Simulation summary

Measurements on unstrained CdCl2 (R-3m) find a volume of 24.94 Å³/atom (diffraction). With rev-vdW-DF2, we obtain for CdCl2 (cadmium chloride) (space group R-3m) (+1.5% equibiaxial strain in (0001)) an average volume per atom of 25 A^3/atom.